DFT results

## triclinic RbMg6(BF4)F12 [P-1, triclinic]
r²SCAN results
crystal elongation from the Wulff construction: 1.01
Wulff shape flatness: 4.02
largest {hkl} Wulff area fraction: 68 %
weighted surface energy of the Wulff shape: 0.31 J m-2
formation energy of a 5 nm nanoparticle: -3.612 eV atom⁻¹
particle sphericity from the Wulff construction: 0.65

## monoclinic Ni11IrTe8 [Pm, monoclinic], NSP calculation
r²SCAN results
average volume per atom: 17.6 Å³ per atom

## ScTi2N3 [Immm], (103) surface
r²SCAN results
surface energy: 1.45 J m-2

## rhombohedral SrCaO2 [R-3m, rhombohedral]
r²SCAN results
average volume per atom: 15.4 Å³ per atom

## rhombohedral Ca4Sn3Te7 [R-3m, rhombohedral]
r²SCAN+rVV10 results
calculated minimum direct energy gap: 0.73 eV

## monoclinic tetrachlorostannane(102) slab [P21/c, monoclinic]
r²SCAN+rVV10 results
surface energy: 0.11 J m-2

## cubic ditantalum pentoxide(210) slab [Fm-3m, cubic]
r²SCAN results
ionization potential (IP): 7.13 eV

## tetragonal Na2Mg5HfTa4Ru4 [P4mm, tetragonal]
r²SCAN results
heat of formation: -0.28 eV atom⁻¹

## Cs3InO3 [Cmce], (001) surface
RPBE results
remark: relaxed again to a c axis 14% longer than its try's
energy of hydrogen adsorption with the revised Perdew–Burke–Ernzerhof (RPBE) functional: -0.41 eV

## orthorhombic magnesium difluoride [Pnma, orthorhombic]
HSE06 results
calculated minimum direct energy gap: 9.35 eV
observed: MgF2 (P42/mnm): band gap = 12.4 eV (reflectance)

## trigonal Na15LiRh8F48 [P3, trigonal]
r²SCAN results
average volume per atom: 12.9 Å³ per atom

## trigonal Sc3CSe2 [P-3m1, trigonal]
r²SCAN results
average volume per atom: 17.6 Å³ per atom

## rhombohedral Be4BPS4 [R3m, rhombohedral]
r²SCAN results
shear modulus of elasticity: 83 GPa
tensile modulus: 198 GPa

## trigonal iron(III) arsenate [P3121, trigonal]
r²SCAN+U results
calculated minimum direct energy gap: 3.26 eV

## cubic CuIn5S8 [F-43m, cubic]
HSE06 results
calculated band gap: 1.15 eV
observed: CuIn5S8 (alloy, Fd-3m): band gap = 1.3 eV (optical absorption)

## ZnGaON [Pmn21]
r²SCAN results
compression modulus: 162 GPa

## orthorhombic V4O9 [Pbcn, orthorhombic]
r²SCAN+U results
calculated density: 3.31 g/cm3
decomposition energy (negative if stable): 7 meV/atom
observed: V4O9 (orthorhombic, Pnma): density = 3.77 g/cm³ (X-ray density)

## orthorhombic Na2Sb2HTe2O12F [Imm2, orthorhombic]
HSE06 results
calculated band gap: 2.94 eV

## hexagonal strontium digermanide [P63mc, hexagonal]
r²SCAN+rVV10 results
heat of formation: -0.58 eV atom⁻¹

## monoclinic RaB2O4(10-1) slab [C2/m, monoclinic]
r²SCAN+rVV10 results
surface energy: 0.65 J m-2

## rhombohedral CsSc2ZrSbTe3 [R3m, rhombohedral]
r²SCAN results
heat of formation: -1.25 eV atom⁻¹

## hexagonal ScCuBe3Zn(11-20) slab [P-6m2, hexagonal]
r²SCAN results
surface energy: 1.94 J m-2

## PtPb [P63/mmc], (20-21) surface
r²SCAN results
surface energy: 0.85 J m-2

## orthorhombic In(SeH)Se [Pna21, orthorhombic]
the study of doping limits (r²SCAN, against HSE06's band edges) results
E_C − E_F at the n-type doping limit: 0.82 eV

## tetragonal Sr2AlSi2O6N [P-421m, tetragonal]
an estimate of Ce³⁺'s light (r²SCAN+U ΔSCF and a learned potential's force constants) results
estimated Stokes shift of the Ce³⁺ emission: 0.12 eV
estimated bandwidth of each component of the Ce³⁺ emission doublet at 300 K: 146 meV

## CdSi12O24 [Cm]
the study of doping limits (r²SCAN, against HSE06's band edges) results
p-type dopability limit above the valence band edge: -0.17 eV

## rhombohedral La2Pd6Si(0001) slab [R-3m, rhombohedral]
r²SCAN results
surface energy: 0.99 J m-2

## Li5Ru4O12 [P2/m]
r²SCAN results
average volume per atom: 10.5 Å³ per atom

## monoclinic Mg9V2O12 [C2/m, monoclinic]
r²SCAN results
average volume per atom: 9.6 Å³ per atom

## orthorhombic Sc4ZrN5 [Immm, orthorhombic]
r²SCAN+rVV10 results
average volume per atom: 11.4 Å³ per atom

## cubic Y2Co2O7 [Fd-3m, cubic]
r²SCAN+U results
average volume per atom: 10.8 Å³ per atom

## Ta7V12WS38 [P3], (0001) surface
r²SCAN results
remark: on the W side of (0001), next to W
energy barrier for dissociating gaseous CH4 on the surface (r²SCAN): 0.19 eV
E_a(CH4* dissociation, r2SCAN): 0.54 eV
DFT-r2SCAN transition-state energy for bond cleavage in CH4: 0.19 eV
r²SCAN co-adsorption energy of adjacent CH4 fragments: -0.72 eV